First-principles data

Ir4NbV3 (space group I4/mmm) / r2SCAN+rVV10 / volume per atom 14.1 A^3/atom
Ni2B (space group I4/mcm), -1.2% uniaxial strain along [001] / DFT-PBEsol / volume per atom 8.4 A^3/atom [measured: unstrained Ni2B (I4/mcm): volume 8.82 Å³/atom (diffraction)]